Calculated properties

Calculations on GaAlAsSb (R3m, no. 160) with HSE06@PBE yield a theoretical smallest direct gap of 0.807 eV.
With PBEsol, we obtain for Ba2Zr2Ni3O8 (I4/mmm, no. 139) a net moment of 0.0 μB per atom.
Calculations on Zr3S2Se4 (P-3m1) (on the lattice of Sn3S2Se4) with LDA (remark: doubtful: the gap is so narrow that the bands may be inverted) yield a hole mass (harmonic mean over directions) of 0.251 m_e.
With PBEsol, we obtain for SrCaHf2O6 (P4/mmm, no. 123) a volume of 14 Å³ per atom.
With PBE+D3(BJ), we obtain for GeSi2C2Sn (P3m1, no. 156) (under biaxial strain of +2.4% in the (0001) plane) a density of states within about 0.2 eV of the Fermi level of 0.108 states/eV per atom.
Calculations on EuSrO2 (P2/m, no. 10) (ε_[001] = +1.2%, uniaxial) with HSEsol yield a net moment of 1.8 μB per atom.
Calculations on TiSiC2 (P3m1, no. 156) with PBEsol yield a shear modulus (Hill average) of 80.56 GPa, a Young's modulus (Hill average) of 211.9 GPa, an elastic constant C11 of 345.3 GPa, an elastic constant C12 of 112.8 GPa and an elastic constant C13 of 111.6 GPa.
With GFN1-xTB (tight binding), we obtain for ordered Ge0.25Si0.75 (P3m1, no. 156) (under biaxial strain of +1.2% in the (0001) plane) a hole mass (harmonic mean over directions) of 0.308 m_e, an energy relative to the unstrained cell of 3.435 meV/atom and a mean in-plane stress, positive in tension of 1.999 GPa.
In experiments on NaBiO3 (R-3), the density is 6.5 g/cm³ (given as relative density). Calculations on sodium bismuthate(V) (NaBiO3) (R3c, no. 161) with PBEsol yield a density of 6.992 g/cm³, a mean distance to the nearest neighbour of 2.137 Å, a lattice constant a of 5.697 Å, a lattice constant c of 14.20 Å and a mean distance from the Bi site to its 6 nearest neighbours of 2.122 Å.
Calculations on Sb2GaAs3 (P3m1, no. 156) with LDA yield a volume of 28 Å³ per atom.
Calculations on HfWSiGeO8 (Imm2, no. 44) with r²SCAN (remark: doubtful) yield a density of states within about 0.4 eV of the Fermi level of 0.195 states/eV per atom.
As measured, unstrained LaGaO3 (Pnma) has a band gap of 4.4 eV. With HSE06, we obtain for lanthanum gallate (LaGaO3) (Imma, no. 74) (ε_[001] = +0.75%, uniaxial) a theoretical band gap of 4.8 eV.
Calculations on ordered Cd0.75Hg0.25S (P3m1, no. 156) (ε_[11-20] = +1%, uniaxial) with r²SCAN yield a hole mass (harmonic mean over directions) of 0.311 m_e, an energy relative to the unstrained cell of 0.322 meV/atom and a uniaxial stress, positive in tension of 0.465 GPa.
As measured, AgCl (Fm-3m) has a band gap of 3.0 eV. With GW (G0W0@LDA), we obtain for rock-salt silver(I) chloride (Fm-3m, no. 225) a theoretical band gap of 2.3 eV.
With LDA, we obtain for BiP6 (C2/m) an energy of formation of 0.1 eV per atom.
With MACE-MPA-0 (machine-learned potential), we obtain for ordered Mg0.75Zn0.25O (R3m, no. 160) (under biaxial strain of +2% in the (0001) plane) a volume of 10 Å³ per atom.
Experiment gives CaFeOS (P63mc) a volume of 17.29 Å³/atom (293 K, diffraction). Calculations on CaFeOS (Cmc21, no. 36) with MACE-MPA-0 (machine-learned potential) (remark: doubtful: it relaxed to a cell whose proportions differ from the given one's by over 8%) yield a volume of 18 Å³ per atom.
With PBE+D3(BJ), we obtain for BiSbTe3 (Cm, no. 8) (1 GPa) a lattice constant a of 15.27 Å, a lattice constant b of 4.252 Å, a lattice constant c of 9.522 Å, a density of 7.685 g/cm³ and a mean distance to the nearest neighbour of 2.942 Å.
Calculations on ordered W0.5Mo0.5O3 (P21, no. 4) (under biaxial strain of -3% in the (001) plane) with HSE06@PBE yield a theoretical band gap of 2.8 eV.
Calculations on ordered Cd0.8Zn0.2Se (I-4m2, no. 119) with PBEsol+D3(BJ) yield a theoretical smallest direct gap of 0.770 eV.
Calculations on MnCu2F6 (P21/c) with r²SCAN yield a largest spin moment on one atom of 4.450 μB.
Calculations on H2PbFe2As2O10 (C2/m) (spins ferromagnetic) with PBEsol+U yield a largest spin moment on one atom of 4.326 μB.
With PBEsol, we obtain for Sc2AlInN4 (Pmm2, no. 25) (under biaxial strain of -2.4% in the (001) plane) a theoretical band gap of 1.0 eV.
Calculations on MgCdGe2O6 (Pmn21) with PBEsol yield a mean electron mass of 0.27 electron masses.
With r²SCAN, we obtain for HfTiMo2C4 (C2/m) (-2% uniaxial strain along [010]) a longest distance from C to its first shell of neighbours of 2.352 Å and a mean transverse strain of 0.474 %.
With r²SCAN, we obtain for Ag2Cd (I4/mmm, no. 139) (under biaxial strain of -0.75% in the (001) plane) a density of states within about 0.2 eV of the Fermi level of 0.273 states/eV per atom.
Calculations on ZnIn2SiO6 (P-6m2, no. 187) with MACE-MPA-0 (machine-learned potential) (remark: without LO-TO splitting) yield a top optical phonon of 983 cm⁻¹.
Calculations on ordered In0.25Ga0.75P (R3m, no. 160) with HSE06 yield a theoretical band gap of 2.0 eV.
With PBE, we obtain for cubic lead hafnate (Pmmm initial structure) an energy relative to the Pm-3m structure of 0.00 meV/atom, a Poisson's ratio (Hill average) of 0.279, a longitudinal speed of sound in a polycrystal of 5.312 km/s, a transverse speed of sound in a polycrystal of 2.942 km/s and an elastic Debye temperature of 400.3 K.
With PBEsol, we obtain for PbCdSSe (R3m, no. 160) (1 GPa) a lattice constant a of 4.057 Å, a lattice constant c of 19.82 Å, a density of 7.592 g/cm³, a mean distance to the nearest neighbour of 2.802 Å, a shortest distance from Se to its first shell of neighbours of 2.822 Å and a longest distance from Se to its first shell of neighbours of 2.996 Å.
In the lab, InP (F-43m) shows a bulk modulus of 71 GPa (cubic). With PBEsol, we obtain for zinc-blende indium(III) phosphide (F-43m, no. 216) a bulk modulus of 67 GPa.
With optB88-vdW, we obtain for ordered Mg0.75Zn0.25Se (P4/mmm, no. 123) an elastic Debye temperature of 363.6 K.